| formula | symmetry | system | method | remark | result | experiment |
|---|---|---|---|---|---|---|
| ScAuF4 | R-3m | - | mBJ | - | mean electron effective mass 0.94 electron masses | - |
| Ta6PtAl | Pm-3 | - | PET-OMat-S (machine-learned potential) | - | lowest optical phonon at the zone centre (negative if imaginary) 71.13 cm⁻¹ | - |
| Li$_2$FeO$_3$ | No. 36 | biaxially strained by -2% in the (100) plane | DFT-PBEsol | doubtful: the cells may differ in a second way, such as a distortion that only some of them made, so their differences needn't come from the stated change | lattice constant a 9.439 Å; density 3.064 g/cm³; mean distance to the nearest neighbour 1.803 Å; shortest distance from Li to its first shell of neighbours 1.897 Å; longest distance from Li to its first shell of neighbours 2.072 Å; strain normal to the (100) plane 4.929 % | - |
| Pb4SSeTe2 | Pmmm | - | PET-OMat-S (machine-learned potential) | - | energy relative to the Pmm2 order 28.64 meV/atom | - |
| Sn$_3$Ge$_5$Se$_7$Te | No. 6 | - | DFT (LDA) | doubtful: it includes the strain energy of another functional's geometry | formation energy -0.2 eV per atom | - |
| rocksalt InN | No. 225 | - | WC | - | bulk modulus 167 GPa | bulk modulus 163 GPa (rock-salt, high-pressure phase, zero-pressure value, energy-dispersive XRD) |
| Ru$_4$Ir$_3$ | No. 156 | - | DFT-PBEsol | - | calculated band gap 0.0 eV | - |
| In$_2$Ga$_3$As$_5$ | No. 160 | - | PW91 | - | formation energy -0.3 eV per atom | - |
| AlBNP | P-6m2 | -1.5% uniaxial strain along [11-20] | PBE+D3(BJ) | - | mean transverse strain 0.251 % | - |
| wurtzite GaP | - | - | WC | - | bulk modulus 87 GPa | GaP (zincblende, F-43m): bulk modulus 88.2 GPa (ultrasonic) |
| SrSnO$_3$ | No. 221 | at 20 GPa | rigid-ion Morse (force field) | without LO-TO splitting | highest zone-center phonon frequency 870 cm⁻¹ | - |
| InAgO | No. 67 | - | DFT-PBEsol | - | volume 18 Å³ per atom | - |
| BaSnO$_2$ | No. 160 | - | DFT-PBE | - | density 5.472 g/cm³; mean distance to the nearest neighbour 2.277 Å; lattice constant a 4.217 Å; lattice constant c 17.02 Å; mean distance from the Sn site to its 4 nearest neighbours 2.337 Å | - |
| Hf$_2$CN | No. 166 | uniaxial strain ε = -0.75% along [0001] | DFT-PBEsol | - | calculated band gap 0.0 eV | - |
| LuGaO$_3$ | No. 156 | -3.6% (0001) biaxial strain, out-of-plane dimension fixed | DFT-PBEsol | - | static dielectric constant 13 | - |
| YSc$_2$GaN$_4$ | No. 160 | - | DFT-PBE | - | density 5.339 g/cm³; mean distance to the nearest neighbour 2.257 Å; lattice constant a 3.246 Å; lattice constant c 31.15 Å; mean distance from the Ga site to its 6 nearest neighbours 2.217 Å | - |
| HfMnW | Imma | - | SevenNet-0 (machine-learned potential) | - | shear modulus (Hill average) 37.66 GPa; Young's modulus (Hill average) 105.0 GPa | - |
| MgPb$_2$S$_2$Se | No. 71 | - | revPBE | - | hole mass (harmonic mean over directions) 0.257 m_e | - |
| Mo$_2$Se$_3$Te | No. 156 | +2.4% (0001) biaxial strain, out-of-plane dimension fixed | HSE06@PBE | - | calculated band gap 0.7 eV | Mo2Se3Te (alloy, P63/mmc): optical gap 1.42 eV (1 layer, photoluminescence peak) |
| TiPSe$_3$ | - | atomically thin sheet, lattice parameters set to TiPS$_3$ values | DFT-PBEsol | - | work function 3.9 eV | - |
| TlI | No. 225 | +1% (001) biaxial strain, out-of-plane dimension fixed | GW (G₀W₀@PBE) | - | calculated band gap 3.4 eV | unstrained TlI (Cmcm): band gap 2.87 eV (single crystal, 2 K, polarised reflectance) |
| 2H-GaSb | - | - | DFT (LDA) | doubtful: the gap is so narrow that the bands may be crossed or inverted | calculated band gap 0.1 eV | GaSb (P63mc): band gap 0.84 eV (nanostructure, monochromated valence EELS onset) |
| Pb$_3$ZrTi$_2$O$_9$ | No. 35 | +2.25% shear deformation between [010] and [100] | DFT-PBE | - | energy relative to the unstrained cell 1.192 meV/atom; shear stress 1.196 GPa | - |
| VSnSe4 | - | sheet, +2% uniaxial strain along a shortest lattice vector, other dimensions held | DFT (LDA) | - | density of states within about 0.2 eV of the Fermi level 0.469 states/eV per atom | - |